DFT results

Within r²SCAN+rVV10, the Mg4Se3Te (221) surface (P-43m, no. 215) is found to have a surface energy γ of 0.71 J m-2.

HgS4Ta2 (P2/c, no. 13) was studied in r²SCAN+rVV10, where its V/N equals 20.6 A^3/atom.

Hf2N2Po (Immm) was studied in DFT-HSE06, where its calculated energy band gap equals 0.79 eV.

Pr2Se2Te (Pnma, no. 62) was studied in a learned potential, on slabs that it relaxed and DFT didn't, where its Wulff-averaged surface energy from slabs optimized by a machine learning interatomic potential without DFT relaxation equals 0.78 J m-2, its Wulff area fraction of the main facet family from slabs relaxed with a machine-learning potential but not with DFT equals 23 %, its equilibrium morphology flatness from MLFF-optimised slabs without DFT re-optimisation equals 1.03, its elongation of the Wulff construction from slabs optimized with a machine learning interatomic potential but not with DFT equals 1.01 and its ECS sphericity from MLFF-relaxed slabs without DFT relaxation equals 0.94.

Within DFT-HSE06, HfO17V6 (C2, no. 5) is found to have a V/N of 16.2 A^3/atom.

Within DFT-r2SCAN, C3HfW2 (P63/mmc, no. 194) is found to have a magnetization M of 0.00 μ_B/atom.

Within DFT-r2SCAN, Cd2ZrSiN4 (Pc) is found to have a calculated energy band gap of 1.70 eV.

Within DFT-r2SCAN, thallium metal (Fm-3m, no. 225) is found to have a V/N of 29.8 A^3/atom. In experiments on Tl (P63/mmc), the volume is 28.57 Å³/atom (297 K, diffraction).

HfTa2C2 (P63mc) (no spin) was studied in DFT-r2SCAN, where its ρ_calc equals 14.07 g/cm^3, its cohesive energy Ec equals 8.29 eV atom⁻¹ and its electronic DOS g(EF) equals 0.271 per eV per atom.

VTc2Sb (Fm-3m) was studied in r²SCAN+rVV10, where its formation energy equals -0.21 eV atom⁻¹.

Within r²SCAN+rVV10, TlCaF5·H2O (Cm, no. 8) is found to have a shear modulus of 14 GPa and a Young modulus of 37 GPa.

Within DFT-r2SCAN, AgBiO2 (C2/c) is found to have a ρ_calc of 7.95 g/cm^3, an E_hull (compound itself excluded from the hull) of 74 meV/atom and a cohesive energy Ec of 3.50 eV atom⁻¹.

Within r²SCAN+rVV10, SSnSr3 (Pnma, no. 62) is found to have a ρ_calc of 3.92 g/cm^3, an E_hull (compound itself excluded from the hull) of 54 meV/atom and a cohesive energy Ec of 3.88 eV atom⁻¹.

As3GeHf3NbO18 (Cm, no. 8) was studied in DFT-HSE06, where its calculated energy band gap equals 4.68 eV.

Within DFT-r2SCAN, zirconium(IV) molybdate (P4/nnc, no. 126) is found to have a V/N of 15.0 A^3/atom. As measured, ZrMo2O8 (C2/c) has a volume of 13.00 Å³/atom (diffraction).

Cs2Cd3S4 (Ibam) was studied in DD-RSH-CAM with spin-orbit coupling, where its calculated difference between the lowest direct and fundamental band gaps (E_dir − Eg) in DD-RSH-CAM equals 0.00 eV.

Within DFT-r2SCAN, sodium digermanate (Pbca, no. 61) is found to have a STH binding energy of 1.02 eV and a separation between the STH level and the top of the valence band of 2.37 eV.

Within DFT-r2SCAN, the CdMg3O4 (021) surface (Cmmm, no. 65) is found to have a surface energy γ of 0.87 J m-2.

the BaBiSn2 (02-21) surface (R-3m, no. 166) was studied in r²SCAN+rVV10, where its surface energy γ equals 0.58 J m-2.

Within HSE06 with spin-orbit coupling, AlAsBe3Te3 (P3m1, no. 156) is found to have a minimum direct gap minus fundamental gap from HSE06 with spin-orbit coupling of 0.31 eV and a HSE06 band gap reduction due to spin-orbit coupling of 0.28 eV.

Within DFT-r2SCAN, As2Ca8S5 (I4/mmm, no. 139) is found to have a magnetization M of 0.00 μ_B/atom.

Ba2CeCu4O8 (Cmmm, no. 65) was studied in DFT-r2SCAN, where its V/N equals 13.6 A^3/atom.

NaRb2 (P63/mmc, no. 194) was studied in r²SCAN+rVV10, where its magnetization M equals 0.02 μ_B/atom.

Within DFT-r2SCAN, B4HN5Na2 (Pnma, no. 62) is found to have a bulk modulus B of 71 GPa.

Mg2Ir3Te6 (P-31m) was studied in DFT-PBEsol, where its V/N equals 23.4 A^3/atom.

the C2NPt2Ti4 (0001) surface (P-3m1, no. 164) was studied in DFT-PBEsol, where its surface energy γ equals 1.23 J m-2.

germanium(II) sulfide (R-3m, no. 166) was studied in r²SCAN+D4, where its shear modulus equals 21 GPa and its Young modulus equals 52 GPa.

Within DFT-r2SCAN, OPb3Zr5 (P63/mcm, no. 193) is found to have a formation energy of -0.90 eV atom⁻¹.

Bi2SeS2 (R-3m) was studied in r²SCAN+rVV10, where its calculated minimum direct band gap equals 1.06 eV.

La3Li3O12W2 (Ia-3d, no. 230) was studied in DFT-HSE06, where its V/N equals 12.6 A^3/atom.

palmierite-type Ba3Nb2O8 was studied in DFT-r2SCAN, where its formation energy equals -3.16 eV atom⁻¹.

Within DFT-HSE06, BaNaO6TaZr (P4/nmm, no. 129) is found to have a calculated energy band gap of 4.32 eV.